Computed values

trigonal AlGa3N3As (P3m1) by DFT (PBEsol) -> lattice constant a 3.313 Å, lattice constant c 11.32 Å
CrB-type CaSi by DFT-LDA (remark: doubtful: it includes the strain energy of another functional's geometry) -> energy of formation -0.62 eV/atom; vs expt.: formation enthalpy -99.21 kJ/mol (powder, 298 K, Knudsen effusion mass spectrometry and microbalance)
antiferrodistortive TiSrO3, Zr-for-Ti substitution (Zr_Ti), on 1 of 8 sublattice sites by PET-OMat-S (machine-learned potential) -> substitution energy -0.68 eV
trigonal Se (P3121), under +3% of biaxial strain in the (0001) plane by rVV10 -> lattice constant a 4.355 Å, lattice constant c 5.105 Å; vs expt.: unstrained Se (hexagonal, P3121): a = 4.35, c = 4.95 Å (X-ray diffraction)
cuprostibite (Cu2Sb) by DFT (PBEsol) -> density of states within about 0.4 eV of the Fermi level 0.293 states/eV per atom
ZrO2 (Pca21), neutral O vacancy (3-fold site), 24-atom cell by DFT (PBE) -> calculated widest gap near the Fermi level 2.650 eV, calculated gap between filled and empty levels 0.870 eV; vs expt.: ZrO2 (phase not stated): band gap 5.8 eV (gate oxide)
rhombohedral HfZrC2 (R-3m), (10-10) facet, 4.7-Å-thick slab by DFT-LDA -> work function 4.13 eV
monoclinic PbSi5Ge4C2 (Cm) by DFT (PBEsol) -> volume 18.5 Å³/atom
rock-salt SrS (Fm-3m), (001) facet, 9.0-Å-thick slab by HSE06@PBE -> ionization energy 5.23 eV
trigonal InPN2 (P3m1) by PBE+D3(BJ) -> volume 13.8 Å³/atom
monoclinic PbSnSi4Ge6 (Cm) by TPSS (remark: doubtful: it includes the strain energy of another functional's geometry) -> energy of formation 0.12 eV/atom
rhombohedral AgAu (R-3m), (11-20) facet, 7.3-Å-thick slab by DFT (PBEsol) (remark: doubtful: it includes the strain energy of another functional's geometry) -> surface energy 1.22 J/m2